First-principles data

crystal	space group	case	experimental value	theory	remark	result
NaBiSeTe	R3m	-	-	HSE06	-	electron effective mass 0.17 m0
beryllium telluride	F4̄3m	-	band gap = 2.8 eV	HSE06	-	computed band gap 2.7 eV
Ge5S4Te	I-4m2	-	-	r2SCAN	-	electronic DOS in a window of about ±0.2 eV centered on the Fermi energy 0.368 states/eV per atom
CdHgSe₂	R3m	-	-	Stillinger-Weber (force field)	-	mean atomic volume 28 A^3/atom
dimanganese boride	I4/mcm	-	volume = 9.29 Å³/atom (diffraction)	PET-OMat-S (machine-learned potential)	-	mean atomic volume 9 A^3/atom
SrPb3S4	Pm-3m	-	-	LDA	-	compression modulus 64 GPa
Sr₂PtPd₃	R3̄m	under biaxial strain of -0.8% in the (101̄0) plane	-	PBEsol	without LO-TO splitting	highest phonon wavenumber at q = 0 (without LO–TO splitting) 226 cm-1
TaNbPt	Fmmm	-	-	r2SCAN+rVV10	-	electronic DOS in a window of about ±0.2 eV centered on the Fermi energy 0.753 states/eV per atom